Simulation summary

Within OFR2, Ge1 Mo1 Ti1 in Pnma (pressurized to 7.5 GPa) is found to have a mean atomic volume of 15.0 Å3/atom.

Within r²SCAN, Cu1 Sb3 Zr2 in P-4m2 is found to have a mass density of 7.626 g/cm³, an average nearest-neighbour interatomic distance of 2.888 Å, a length of lattice vector a of 3.927 Å, a c-axis length of 8.633 Å and an average Zr-site bond length (9 nearest neighbors) of 2.989 Å. Measurements on it find a = 3.94 Å (powder X-ray diffraction).